AgMgGaSe3 (Cm) / HSEsol / mean atomic volume 24.8 Å³ per atom
rock-salt yttrium monotelluride (Fm-3m) / r²SCAN+rVV10 / mean atomic volume 29.0 Å³ per atom; vs experiment: volume = 28.30 Å³/atom (diffraction)